How well do first-principles methods describe Na2SrV4O12 (P4/nbm)?

Volume: calculated: DFT-r2SCAN 14.58 Å³/atom; DFT-HSE06 14.9 Å³/atom; DFT-PBE 15.42 Å³/atom; MACE-MPA-0 (machine-learned potential) 15.67 Å³/atom; PET-OMAD-S+D3(BJ) (machine-learned potential) 14.02 Å³/atom; DFT-PBEsol 14.63 Å³/atom | experiment: 14.77 Å³/atom (diffraction)
Lattice constant a: calculated: DFT-PBEsol 10.55 Å | experiment: 10.634 Å (diffraction)
Lattice constant c: calculated: DFT-PBEsol 4.993 Å | experiment: 4.962 Å (diffraction); 4.962 Å (powder diffraction)